When Ag3As11 (Cm) is calculated with PBEsol, the volume is 24.1 Å³/atom. We ran r2SCAN on Fr5CuO2Po (P4/mmm) and found that its volume is 40.9 Å³/atom. When BeCd2ZnTe4 (R3m) (+3% biaxial strain in the (0001) plane) is calculated with PET-OMAD-S (machine-learned potential), the volume is 30.7 Å³/atom. When tetragonal Sn4YSr (I-4m2, No. 119) is calculated with HSE06, the volume is 30.5 Å³/atom. We ran HSEsol on RuIr (Pmma) and found that its volume is 13.3 Å³/atom. When rhombohedral HfSi5C6 (R3, No. 146) (-3% biaxial strain in the (0001) plane) is calculated with r2SCAN, the volume is 10.7 Å³/atom. When orthorhombic CoPS (Pmn2_1, No. 31) (+2% uniaxial strain along [100]) is calculated with MS-PBEl, the volume is 13.6 Å³/atom. We ran PBEsol on trigonal Ga3InAsSb3 (P3m1, No. 156) and found that its volume is 28.5 Å³/atom. We ran PBEsol on tetragonal LiKS (P4/nmm, No. 129) and found that its volume is 20.9 Å³/atom. We ran PET-OMat-S (machine-learned potential) on full-Heusler Fe2MnSi (-1.5% uniaxial strain along [001]) and found that its volume is 10.8 Å³/atom. Measurements on unstrained Fe2MnSi (Fm-3m) find a volume of 10.92 Å³/atom (diffraction). When CaPdPtGe2 (I-4m2) is calculated with optB86b-vdW, the volume is 18.8 Å³/atom. When cubic RuNb3 (Fm-3m, No. 225) (at 10 GPa) is calculated with HSE06, the volume is 15.7 Å³/atom. When tetragonal Rb2TeO2F4 (I4/m, No. 87) is calculated with PBEsol, the volume is 19.4 Å³/atom. We ran PBEsol on tetragonal InScY2N4 (P4/mmm, No. 123) (-0.5% biaxial strain in the (001) plane) and found that its volume is 13.1 Å³/atom. We ran PET-OMAD-S (machine-learned potential) on tetragonal ZnCsAs (P4/nmm, No. 129) and found that its volume is 27.4 Å³/atom. We ran SevenNet-0 (machine-learned potential) on orthorhombic BiIn2O2 (Fmmm, No. 69) and found that its volume is 19.2 Å³/atom. We ran TM on Ta2GaGe (R3m) and found that its volume is 16.6 Å³/atom. We ran PET-OMat-S (machine-learned potential) on monoclinic MgSbTe2Br (C2/m, No. 12) and found that its volume is 33.0 Å³/atom. We ran PBEsol on cubic K2RbP (Fm-3m, No. 225) and found that its volume is 30.9 Å³/atom. We ran SevenNet-0 (machine-learned potential) on NaRb2TlBr6 (R-3) and found that its volume is 36.6 Å³/atom. When monoclinic PtMg2 (C2/c, No. 15) is calculated with PBEsol, the volume is 16.6 Å³/atom. When monoclinic GaCsSe2 (C2/c, No. 15) is calculated with LDA, the volume is 31.5 Å³/atom. We ran MS-B86bl on tetragonal CuNi2Mo (P4/mmm, No. 123) and found that its volume is 12.0 Å³/atom. We ran rVV10 on orthorhombic LiO2Cl (Cmcm, No. 63) (at 3 GPa) and found that its volume is 12.6 Å³/atom. In the lab, LiO2Cl (P42/ncm) at ambient pressure shows a volume of 14.35 Å³/atom (293 K, diffraction). We ran Stillinger-Weber (force field) on monoclinic ZnCd2Se3 (Cm, No. 8) and found that its volume is 25.9 Å³/atom. When trigonal Nb2Si3C5 (P3m1, No. 156) is calculated with PBEsol, the volume is 11.8 Å³/atom. When cubic CuNi4Sc (F-43m, No. 216) (at 4 GPa) is calculated with PBEsol, the volume is 11.8 Å³/atom. When A15 GaV3 is calculated with r2SCAN, the volume is 13.4 Å³/atom. When monoclinic Al3GaP3Sb (Cm, No. 8) (at 4 GPa) is calculated with r2SCAN, the volume is 21.5 Å³/atom. We ran MACE-MPA-0 (machine-learned potential) on BaNi2P4 (I4/mmm) and found that its volume is 18.1 Å³/atom. When hexagonal Zn3Cu2Ca (P6/mmm, No. 191) is calculated with PET-OMAD-S (machine-learned potential), the volume is 15.7 Å³/atom. We ran HSE06+D3 on trigonal Ga3InTe3S (P3m1, No. 156) (at 1.5 GPa) and found that its volume is 28.2 Å³/atom.